Q: What does MACE-MPA-0 (machine-learned potential) give for Ru3WMo4 (P4/mmm, #123)?
A: The formation energy is 0.23 eV per atom.

Q: What does DFT-r2SCAN give for Sn2La (Fd-3m, #227)?
A: The formation energy is -0.48 eV per atom.

Task: estimate the PET-OMat-S (machine-learned potential) result for Al2GaInSb4 (Amm2, #38).
Answer: formation energy -0.12 eV per atom

Task: estimate the DFT (LDA) result for Pd2HfP2 (P-3m1, #164).
Answer: formation energy -0.84 eV per atom

Q: What does DFT-PBEsol give for AuCa2 (Cmce, #64)?
A: The formation energy is -0.46 eV per atom.

Task: estimate the DFT-PBEsol result for Na2ZnSiTe4 (I-4).
Answer: formation energy -0.46 eV per atom

Q: What does r2SCAN+D4 give for GaCuK2F6 (C2/m, #12)?
A: The formation energy is -2.59 eV per atom.

Q: What does PET-OMat-S (machine-learned potential) give for GaRh2CaSi (I4mm, #107)?
A: The formation energy is -0.85 eV per atom.

Q: What does SevenNet-l3i5 (machine-learned potential) give for In4TiSc3 (I4/mmm, #139)?
A: The formation energy is -0.38 eV per atom.

Task: estimate the OFR2 result for Al7AuSr2 (P-4m2, #115).
Answer: formation energy -0.37 eV per atom

Task: estimate the DFT-r2SCAN result for WRu3N4 (Cmm2).
Answer: formation energy 0.30 eV per atom

Q: What does rVV10 give for GaAlTeS2 (Cmc21)?
A: The formation energy is -0.70 eV per atom.

Q: What does DFT-PBEsol give for Sn3Co2Ge (Pn-3m, #224)?
A: The formation energy is -0.11 eV per atom.

Q: What does BEEF-vdW give for CoCsS2 (Immm, #71) (remark: doubtful: it includes the strain energy of another functional's geometry)?
A: The formation energy is -0.73 eV per atom.

Task: estimate the DFT-r2SCAN result for TiZr2Ca3N6 (C2/m, #12).
Answer: formation energy -1.70 eV per atom

Q: What does DFT-HSE06 give for Ni3Sn-type LaAl3 (P63/mmc) (remark: doubtful: it includes the strain energy of another functional's geometry)?
A: The formation energy is -0.53 eV per atom.
Measurements on it find a formation enthalpy of -176 kJ/mol (powder, direct calorimetry).

Q: What does DFT-r2SCAN give for AuCs2Br (Cmcm, #63)?
A: The formation energy is -1.23 eV per atom.

Q: What does PET-MAD-S 1.6 (machine-learned potential) give for ScPtSn (P63mc)?
A: The formation energy is -1.05 eV per atom.

Task: estimate the DFT-r2SCAN result for Ru2RhAl (P2/m).
Answer: formation energy -0.24 eV per atom

Task: estimate the DFT (LDA) result for Mo4RuAlN2 (P-6m2) (remark: doubtful: it includes the strain energy of another functional's geometry).
Answer: formation energy -0.33 eV per atom

Task: estimate the DFT-HSE06 result for MoZrGe2Sb2 (P4mm, #99).
Answer: formation energy -0.37 eV per atom

Q: What does DFT (LDA) give for barium hexafluorostannate (Fm-3m, #225)?
A: The formation energy is -3.27 eV per atom.

Task: estimate the DFT-HSE06 result for Sc2TiSe4 (Cmmm) (remark: doubtful: it includes the strain energy of another functional's geometry).
Answer: formation energy -1.74 eV per atom

Q: What does SCAN give for TaV2 (P-3m1, #164) (remark: doubtful: it includes the strain energy of another functional's geometry)?
A: The formation energy is 0.05 eV per atom.